DFT results

Sc4In3N7 [I4mm] was studied in PBEsol, where its heat of formation equals -1.1 eV per atom. rhombohedral Hg5MgSe6 [R32] was studied in PBEsol, where its 589 nm reflectivity equals 33.96 %, its refractive index at 589 nm equals 3.159, its optical constant k at λ = 589 nm equals 1.356, its refractive index at 193 nm equals 1.682 and its optical constant k at λ = 193 nm equals 1.761. Within PBEsol, monoclinic GaCdCsP2 [C2/m] (remark: doubtful) is found to have a hole eff. mass (directional harmonic avg.) of 0.816 m₀. Within r²SCAN, Ni7Ge2Si2 [P3m1] is found to have a cell parameter a of 3.889 angstrom, a cell length c of 9.837 angstrom, a density ρ of 7.891 g/cc, an average nearest-neighbor distance ⟨dNN⟩ of 2.311 angstrom, a minimum first-shell distance around Ge of 2.246 angstrom and a longest Ge bond length in the first coordination shell of 2.615 angstrom. Within LDA, MAX-phase niobium gallium carbide (-1% uniaxial strain parallel to [0001]) is found to have a DOS near EF (about ±0.2 eV) of 0.439 states/eV per atom. C2H6Cl5TaTe [Cmc21] (at 3 GPa) was studied in r²SCAN+rVV10 (remark: doubtful), where its CBM effective mass equals 3.04 m₀. orthorhombic TaGaPb4O8 [Cmmm] was studied in r²SCAN, where its cell volume per atom equals 14 Å^3/atom. T-phase bismuth ferrite (+2.4% uniaxial strain parallel to [110]) was studied in PBEsol+U, where its net magnetization equals 0.0 μB/atom. In the lab, BiFeO3 (perovskite) shows a saturation moment per atom of 0.01 μB (in a saturating field, 5 K, weak ferromagnetism of canted antiferromagnet, epitaxial film, SQUID magnetometry). trigonal Ti2TaPb3O9 [P-3m1] was studied in r²SCAN, where its DOS near EF (about ±0.4 eV) equals 0.248 states/eV per atom. V3Mo4 [I4/mmm] (+1.5% biaxial strain in the (110) plane) was studied in MS-PBEl, where its DOS near EF (about ±0.2 eV) equals 0.622 states/eV per atom. Within r²SCAN+rVV10, Hf4TiV [Amm2] is found to have a DOS near EF (about ±0.2 eV) of 1.115 states/eV per atom, a spin polarization P close to the Fermi level of -13.29 % and a highest spin magnetic moment among all atomic sites of 2.102 μB. monoclinic ordered Mg0.25Zn0.75Se [C2/m] was studied in r²SCAN, where its heat of formation equals -0.8 eV per atom. Si5Ge4Sn [Imm2] (-1.2% uniaxial strain along [001]) was studied in HSE06, where its cell parameter a equals 3.994 angstrom, its b-axis length equals 3.999 angstrom, its cell length c equals 27.90 angstrom, its density ρ equals 4.096 g/cc, its average nearest-neighbor distance ⟨dNN⟩ equals 2.417 angstrom and its minimum first-shell distance around Si equals 2.377 angstrom. Within r²SCAN, tetragonal Cu2AgI4 [P-42m] (external pressure of 1 GPa) is found to have a cell volume per atom of 31 Å^3/atom. rhombohedral Sr3Sb2O4Te2 [R-3m] was studied in r²SCAN+D3(BJ) (remark: doubtful: it includes the strain energy of another functional's geometry), where its heat of formation equals -1.8 eV per atom. Within HSE06+D3(BJ), Mg2TeCl2 [P-3m1] is found to have a theoretical lowest direct bandgap of 2.344 eV and a hole eff. mass (directional harmonic avg.) of 0.353 m₀. MnNiTe2O8 [P-3m1] was studied in PBEsol+DMFT, where its largest screened d-shell local moment in the paramagnetic phase equals 3.013 μB and its largest equal-time local magnetic moment of any d shell equals 3.223 μB. antiperovskite Co3FeN (-1.2% uniaxial strain parallel to [110]) was studied in PBEsol, where its net magnetization equals 1.5 μB/atom. orthorhombic Bi2ZrSb [Cmc2_1] was studied in HSE06 (remark: without LO-TO splitting), where its top zone-centre optical mode equals 175 cm⁻¹. Within LDA, NiAs-type barium oxide [P6_3/mmc] is found to have a CBM effective mass of 0.51 m₀. When BaO (phase not stated) is measured, the electron mass is 0.86 m_e (500 to 700 K, polaron, Hall mobility). Cd5Mg3S7Te [Cm] was studied in PET-OMat-S (machine-learned potential), where its bulk modulus equals 50 GPa. tetragonal InAgSr6 [I4/mmm] (-1.5% uniaxial strain parallel to [110]) was studied in r²SCAN, where its cell volume per atom equals 43 Å^3/atom. Within PBEsol+U, monoclinic LuC2 (lutetium dicarbide) [C2/c] is found to have a theoretical VBM–CBM gap of 0.0 eV. In experiments on LuC2 (I4/mmm), the band gap is 0 eV (a metal, no gap). Within HISS, trigonal ordered BaAl1.5In0.5O4 [P3] (using the Ba2Al3GaO8 cell parameters) is found to have a theoretical lowest direct bandgap of 5.581 eV. trigonal Hg2Mg4S5Se [P3m1] was studied in PBEsol, where its cell volume per atom equals 24 Å^3/atom. Ba3V2O7 [I4/mmm] was studied in r²SCAN, where its heat of formation equals -3.0 eV per atom. Within r²SCAN+rVV10, body-centered tetragonal tin [I4/mmm] is found to have a theoretical VBM–CBM gap of 0.0 eV. In experiments on Sn (α (gray tin)), the band gap is 0.0 eV. Within LDA, orthorhombic ordered W0.75Mo0.25S2 [Imm2] (remark: doubtful) is found to have a CBM effective mass of 0.58 m₀. vacancy-ordered double perovskite cesium tellurium bromide (+1.5% uniaxial strain parallel to [001]) was studied in GLLB-SC, where its theoretical VBM–CBM gap equals 3.5 eV. Measurements on unstrained Cs2TeBr6 (Fm-3m) find an optical gap of 2.2 eV (optical). InSc2Al4N7 [R3m] was studied in evGW0@r²SCAN, where its theoretical VBM–CBM gap equals 2.8 eV. Within PBEsol, tetragonal Al2IrCo [I4/mmm] (using the CoNiAl2 cell parameters) is found to have a 589 nm reflectivity of 53.52 %, a refractive index at 589 nm of 2.542, an optical constant k at λ = 589 nm of 3.054, a refractive index at 193 nm of 2.510 and an optical constant k at λ = 193 nm of 1.457. Within PBEsol, cubic CoFeTiGe [F-43m] (using the CrFeCoGe cell parameters) is found to have a DOS near EF (about ±0.2 eV) of 0.511 states/eV per atom, an average Fermi velocity of 2.140 10⁵ m/s, a spin polarization P close to the Fermi level of 94.42 %, an arithmetic mean of the Voigt and Reuss shear moduli of 96.29 GPa, a Young's modulus (Voigt–Reuss–Hill average) of 259.2 GPa and an elastic tensor component C11 of 351.6 GPa.